Simulation summary

crystal  space group  system  method  volume [Å3/atom]  observed
TiAgAl3  P3m1  -  hybrid DFT (HSE06)  18.1  -
2H-gold  -  relaxed from hcp  DFT (PBEsol)  17.0  volume 17.77 Å³/atom (diffraction)
B2 CoGa  Pm-3m  -  DFT-LDA  11.1  volume 11.98 Å³/atom (diffraction)
Mg2HgSSe2  P3m1  -  DFT (PBEsol)  25.8  -